Simulation summary

Within HSE06@PBE, LaYAl$_2$O$_6$ [No. 155] is found to have a calculated minimum direct band gap of 6.592 eV. Within SCAN, Ca$_2$ZrS$_2$Se$_2$ [No. 139] (at 2 GPa) (remark: doubtful: the gap is so narrow that the bands may be crossed or inverted) is found to have a calculated minimum direct band gap of 0.401 eV. CuMn$_2$InS$_4$ [No. 121] (same cell size and shape as CuMn$_2$InSe$_4$) was studied in r2SCANh, where its calculated minimum direct band gap equals 1.796 eV and its largest local spin magnetic moment μ$_{spin}$ equals 4.557 Bohr magnetons. Cd$_8$SSe$_2$Te$_5$ [No. 25] was studied in GAM, where its calculated minimum direct band gap equals 0.489 eV. Sr$_5$PbS$_6$ [No. 162] was studied in HSE06, where its calculated minimum direct band gap equals 3.535 eV and its directionally averaged hole effective mass (harmonic mean) equals 0.604 m₀. Sn$_2$Pb$_3$Se$_2$Te$_3$ [No. 166] was studied in HSE06, where its calculated minimum direct band gap equals 0.507 eV. AuBiTe [C2/c] was studied in HSE06, where its calculated minimum direct band gap equals 0.883 eV. Within PBEsol, K$_2$ZnSnSe$_4$ [No. 121] is found to have a calculated minimum direct band gap of 1.795 eV. Within GW (G0W0@r2SCAN), SO$_2$ [No. 41] is found to have a calculated minimum direct band gap of 7.659 eV. Within HSE06+D3(BJ), C$_8$H$_{12}$ [No. 15] (at 6 GPa) is found to have a calculated minimum direct band gap of 7.347 eV and a directionally averaged hole effective mass (harmonic mean) of 4.168 m₀. Within HSE06, Li6PS5Cl [F-43m] is found to have a calculated minimum direct band gap of 3.540 eV. In the lab, it shows a band gap of 3.88 eV (powder, UV-vis diffuse reflectance). Within HSE06, SnGe$_3$Si$_{10}$ [No. 160] (biaxially strained by +2% in the (0001) plane) is found to have a calculated minimum direct band gap of 0.471 eV.